DFT results

Crystal, Symmetry, experiment, Method, Volume [Å3/atom]
PaXeF9, P-1, -, r2SCAN+D4, 16.1
orthorhombic F5Mn2, Cmmm, -, r2SCAN+U, 14.7
tetragonal Be2CoTi, I4/mmm, -, r²SCAN, 10.4
TlAg5S3, P63/mcm, -, HSE, 23.7
CsLiPt, P63/mmc, -, r2SCAN+rVV10, 27.8
monoclinic KO8P2W, C2/m, "KO8P2W (P21/c): volume 14.34 Å³/atom (293 K, diffraction)", r²SCAN, 14.5
orthorhombic EuLiSb, Pnma, -, GGA-PBE, 25.9
cubic CoFeGeLi, F-43m, -, r²SCAN, 11.6
tetragonal Ga2KTe2Zr2, I4/mmm, -, r²SCAN, 24.9
monoclinic AlBeS4Sc, P2_1/c, -, r2SCANh, 19.8
orthorhombic Ga13Nb5, Cmmm, volume 15.99 Å³/atom (diffraction), GGA-PBE, 16.3
Li4EuYbO4, P-3m1, -, r²SCAN, 11.0
monoclinic PdS6Ta2, C2/m, volume 19.25 Å³/atom (diffraction), r²SCAN, 20.5
K4Li2Pr4Bi5, P-3m1, -, r²SCAN, 41.4
trigonal ClEu2F2H, P-3m1, -, r²SCAN, 17.3
orthorhombic O6RbRu3, Cmcm, -, r2SCAN+rVV10, 15.4